Simulation summary

Q: What does DFT (r2SCAN) give for La₂Pd₅Zn₅ (Pmmm, #47)?
A: The volume is 18.1 A^3/atom.

Task: estimate the DFT (r2SCAN) result for Ce₄GaSbS₉ (Aea2, #41).
Answer: volume 24.2 A^3/atom
Measurements on it find a volume of 23.84 Å³/atom (293 K, diffraction).

Q: What does r2SCAN+rVV10 give for Ag₂PdBr₄ (Cmce, #64)?
A: The volume is 25.9 A^3/atom.

Task: estimate the r2SCAN+rVV10 result for Rb₁₂NpO₇ (R3̄, #148).
Answer: volume 39.5 A^3/atom